First-principles data

Cr$_{2}$Sc$_{2}$CSi$_{2}$ (C2/m), neutral Si-on-C antisite defect, supercell of 28 atoms | DFT (LDA) | near-Fermi-level density of states (DOS, window half-width ≈ 0.4 eV): 0.467 states/eV per atom
Bi$_{2}$Rh$_{3}$S$_{2}$ (I2$_{1}$3) | DFT-PBEsol | near-Fermi-level density of states (DOS, window half-width ≈ 0.4 eV): 0.502 states/eV per atom
Pt$_{3}$Pd$_{9}$Hf$_{2}$Sc$_{2}$ (I4/mmm) | DFT-PBEsol | ΔH$_{f}$: -0.97 eV per atom
(1 0 1)-oriented NbCoGe$_{2}$ surface (P4/nmm), 13.5 Å thick layer | BEEF-vdW | work function: 4.88 eV
Bi$_{2}$GaAlO$_{8}$ (Immm) | DFT-HSE06 | volume per atom: 11.4 Å^3/atom
(1 0 0)-oriented rubidium monouranate surface (I4/mmm), 6.5 Å thick layer | DFT-HSE06 | conduction band minimum below the vacuum level: 1.77 eV
Sr2Pd3AgBi4 (P-4m2), neutral Pd vacancy (5-fold site), 30-atom cell, from the pure elements | DFT-r2SCAN | formation energy E$_{f}$: 0.65 eV
(1 0 0)-oriented CoTiGe$_{2}$ surface (P4/nmm), 3.7 Å thick layer | DFT-HSE06 (remark: doubtful: it includes the strain energy of another functional's geometry) | surface energy per unit area: 1.47 J/m²
Ga$_{6}$PdPtBa$_{2}$ (R-3m), Hg substituting for Ga, substituted fraction x = 1/18 | vdW-DF2 (remark: doubtful: it includes the strain energy of another functional's geometry) | ΔE$_{sub}$: 0.49 eV
NiPd$_{2}$Pt$_{2}$Fe$_{5}$ (P4mm) | DFT-PBEsol | calculated bandgap: 0.00 eV
(11-20)-oriented Sc$_{2}$BaS$_{3}$ surface (P-3m1), 7.6 Å thick layer | DFT-HSE06 (remark: doubtful: it includes the strain energy of another functional's geometry) | surface energy per unit area: 0.76 J/m²
ordered Sr$_{0.2}$Ca$_{0.8}$S (C2/m) | DFT-r2SCAN | hole effective mass (harmonic mean over directions): 0.533 m_0
ordered CsCl$_{0.75}$Br$_{0.25}$ (Pm-3m), neutral Br-on-Cl antisite defect, supercell of 32 atoms | DFT-HSE06 | calculated largest E$_{g}$ near the Fermi energy: 5.780 eV | calculated energy separation between the highest filled and lowest empty states: 5.780 eV
Ba$_{4}$C$_{2}$N$_{4}$Br$_{2}$ICl (P1) | DFT-PBEsol (remark: doubtful: it relaxed to a cell whose proportions differ from the given one's by over 8%) | volume per atom: 26.3 Å^3/atom
(1 0 0)-oriented SnSrS$_{2}$ surface (Pmn2$_{1}$), 10.4 Å thick layer | HLE17 | calculated bandgap: 1.03 eV
CuAg$_{2}$Au$_{5}$ (C2/m), neutral Ag-on-Au antisite defect (next to 8 Au and 4 Cu), supercell of 32 atoms | r2SCAN+SOC | near-Fermi-level density of states (DOS, window half-width ≈ 0.4 eV): 0.285 states/eV per atom
(1 0 0)-oriented InZnNO surface (Pca2$_{1}$), 14.7 Å thick layer | SOGGA (remark: doubtful: it includes the strain energy of another functional's geometry) | surface energy per unit area: 1.16 J/m²
BaMgS2O8 (R-3) | DFT-HSE06 | effective mass of electrons: 0.49 m_0
Heusler AlCo$_{2}$Nb | vdW-DF2 | near-Fermi-level density of states (DOS, window half-width ≈ 0.4 eV): 0.488 states/eV per atom | spin polarization ratio near the Fermi energy: 22.50 % | maximum local spin moment: 0.988 μB [experimental value: ordered moment = 0.67 μB (for Co)]
NiCo$_{3}$As$_{3}$S$_{5}$ (R3), Cu substituting for Co, substituted fraction x = 1/6 | DFT-r2SCAN | unit-cell edge length a: 7.923 Å | unit-cell parameter c: 9.702 Å | average nearest-neighbor distance at the 6-coordinate dopant site: 2.429 Å | relative change in mean atomic volume: 2.300 %
LaAuZn2Si (C2), Sb substituting for Si, 1 in 5 | r2SCAN+SOC (remark: doubtful: it includes the strain energy of another functional's geometry) | ΔE$_{sub}$: -0.20 eV
(1 0 0)-oriented ZrYGe surface (P4/nmm), 12.4 Å thick layer | DFT-PBEsol | near-Fermi-level density of states (DOS, window half-width ≈ 0.2 eV): 1.066 states/eV per atom
CrPO$_{5}$ (P4/n), 2D form, thickness of 2 layers | optPBE-vdW | conduction band minimum below the vacuum level: 6.18 eV
TaNbRu4Rh2 (Pmm2), neutral Ru vacancy (site 1 of 4), 32-atom cell, from the pure elements | MACE-MPA-0 (machine-learned potential) | formation energy E$_{f}$: 2.40 eV